DFT (LDA) predicts that ZrAl2 (P6/mmm) has a calculated band gap of 0.00 eV. In the lab, ZrAl2 (P63/mmc) shows a band gap of 0 eV (a metal, no gap).
r2SCAN+SOC predicts that Al2In5Sb7 (I-4m2) has a calculated band gap of 0.31 eV.
DFT (r2SCAN) predicts that EuLaPo2 (P4/mmm) (applied [001]–[100] shear of +2.25%) has a calculated band gap of 0.00 eV.
hybrid DFT (HSE06) gives Ti2CSi (Imm2) a calculated band gap of 0.00 eV.
DFT (LDA) predicts that TiCs2I2Br4 (I4/mmm) has a calculated band gap of 0.89 eV. Experimentally, TiCs2I2Br4 (phase not stated) has a band gap of 1.38 eV.
hybrid DFT (HSE06) predicts that Hg3S2Se (Cmc21) has a calculated band gap of 0.27 eV.
hybrid DFT (HSE06) gives Al5PSb4 (I-4) (+2.4% biaxial strain in the (001) plane, other dimensions held) a calculated band gap of 1.78 eV.
HSE12 gives RuMo2 (P4/mmm) a calculated band gap of 0.00 eV.
hybrid DFT (HSE06) predicts that Cd3PbTeSSe2 (Cm) (at the lattice parameters of PbZn3TeSSe2) (remark: doubtful: a control may not isolate what it is meant to, or may not be quite as described) has a calculated band gap of 2.02 eV.
WC predicts that CuAu-ordered In0.5Ga0.5P has a calculated band gap of 0.86 eV. When In0.5Ga0.5P (alloy, F-43m) is measured, the band gap is 1.98 eV.
DFT (LDA) gives vacancy-ordered double perovskite rubidium hexachlorostannate(IV) a calculated band gap of 1.75 eV. In the lab, it shows an optical gap of 4.42 eV (powder, diffuse reflectance).
hybrid DFT (HSE06) predicts that chalcopyrite MgSiP2 (I-42d) has a calculated band gap of 2.00 eV. When MgSiP2 (I-42d) is measured, the band gap is 2.03 eV (chalcopyrite).
DFT-PBEsol gives InAgCu3 (Cm) (P = 5 GPa) a calculated band gap of 0.00 eV.
DFT-PBEsol gives ordered In0.5Ga0.5N (P-4m2) (under biaxial strain of +2% in the (100) plane) (remark: doubtful: the gap is so narrow that the bands may be crossed or inverted) a calculated band gap of 0.07 eV. As measured, In0.5Ga0.5N (alloy, wurtzite, P63mc) has a band gap of 1.75 eV (film, 295 K, optical absorption).
HSEsol predicts that AgCuAu6Sc4 (I4mm) has a calculated band gap of 0.00 eV.
hybrid DFT (HSE06) predicts that MnPb2 (I4/mcm) (remark: not the ground state) has a calculated band gap of 0.00 eV.